CsCu2Br3 [#63], -1.2% (001) biaxial strain | GGA-PBE (remark: without LO-TO splitting) | top optical phonon: 200 cm⁻¹
IrSi [#221], using the CoSi cell parameters | SevenNet-0 (machine-learned potential) (remark: without LO-TO splitting) | top optical phonon: 334 cm⁻¹
Tl2O3 [#167] | SevenNet-0 (machine-learned potential) (remark: without LO-TO splitting) | top optical phonon: 492 cm⁻¹
SnGeP2 [R3m] | PBE+D3(BJ) (remark: without LO-TO splitting) | top optical phonon: 410 cm⁻¹
marcasite-type OsP2 [Pnnm], -0.8% uniaxial strain along [010] | r²SCAN (remark: without LO-TO splitting) | top optical phonon: 544 cm⁻¹
rutile HfO2 [P42/mnm], +3.6% biaxial strain in the (001) plane | GGA-PBE (remark: without LO-TO splitting) | top optical phonon: 714 cm⁻¹ [experiment: unstrained HfO2 (P21/c): highest zone-centre phonon 773 cm⁻¹ (Raman scattering)]
Na2YBiSb [#129] | PET-OMat-S (machine-learned potential) (remark: without LO-TO splitting) | top optical phonon: 298 cm⁻¹
MgSiO3 [#8] | SevenNet-0 (machine-learned potential) (remark: doubtful: it relaxed to a cell whose proportions differ from the given one's by over 8%; without LO-TO splitting) | top optical phonon: 989 cm⁻¹ [experiment: MgSiO3 (R-3): highest zone-centre phonon 802 cm⁻¹ (powder, 293 K, Raman spectroscopy)]
Si2CGe [I-42d] | GGA-PBEsol (remark: without LO-TO splitting) | top optical phonon: 701 cm⁻¹
MgCd4S4Se [I-4m2] | PET-OMAD-S (machine-learned potential) (remark: without LO-TO splitting) | top optical phonon: 348 cm⁻¹
Nb2AlN3 [#12] | PET-MAD-S 1.6 (machine-learned potential) (remark: without LO-TO splitting) | top optical phonon: 701 cm⁻¹
fluorite-type CoSi2 | GGA-PBEsol (remark: without LO-TO splitting) | top optical phonon: 344 cm⁻¹
GaSbSe3, 2D sheet | PET-OMat-S+D3(BJ) (machine-learned potential) (remark: without LO-TO splitting) | top optical phonon: 230 cm⁻¹
W3Ge2Si4 [Cm] | PET-OMat-S (machine-learned potential) (remark: without LO-TO splitting) | top optical phonon: 398 cm⁻¹
Mg5ZnO6 [#10], -3.6% [001] uniaxial strain | GGA-PBE (remark: without LO-TO splitting) | top optical phonon: 626 cm⁻¹
GeSi5N8 [#82] | GGA-PBEsol (remark: without LO-TO splitting) | top optical phonon: 936 cm⁻¹
BaCaSn2O6 [Fm-3m] | rigid-ion Morse (force field) (remark: without LO-TO splitting) | top optical phonon: 874 cm⁻¹
NaCu3HfSe4 [#215] | MACE-MPA-0 (machine-learned potential) (remark: without LO-TO splitting) | top optical phonon: 275 cm⁻¹
rock salt ZrC [#225], P = 20 GPa | PET-MAD-S 1.6 (machine-learned potential) (remark: without LO-TO splitting) | top optical phonon: 458 cm⁻¹ [experiment: ZrC (Fm-3m) at ambient pressure: zone-centre TO phonon 434 cm⁻¹ (zone-centre optical mode, TO and LO not distinguished)]
Co2GeSi [#123] | GGA-PBE (remark: without LO-TO splitting) | top optical phonon: 276 cm⁻¹
C11b Hf2Cu | GGA-PBE (remark: doubtful: differences from other cells or methods may come from unequal k-meshes, smearings or other settings; without LO-TO splitting) | top optical phonon: 156 cm⁻¹
cubic ReO3 [Pm-3m], +2% uniaxial strain along [001], other dimensions held | MACE-MPA-0 (machine-learned potential) (remark: without LO-TO splitting) | top optical phonon: 683 cm⁻¹
GaAlAsSb [#156], P = 1.5 GPa | GGA-PBEsol (remark: without LO-TO splitting) | top optical phonon: 335 cm⁻¹
Al3AsSb2 [#156] | LDA (remark: without LO-TO splitting) | top optical phonon: 362 cm⁻¹